First-principles data

crystal; space group; system; functional; result; expt.
GaAl2N3; No. 156; Sn_Ga center, 1 out of 4; PBEsol0; "theoretical max. energy gap near EF 3.598 eV; theoretical HOMO-LUMO energy gap ΔEHL 0.000 eV"; GaAl2N3 (alloy, P63mc): band gap = 4.87 eV (film, optical transmittance and reflectance)
Ge3Si; Imm2; (010) surface, 13.1 Å film, hydrogen-capped; DFT (r2SCAN); ionization potential (IP) 4.4 eV; -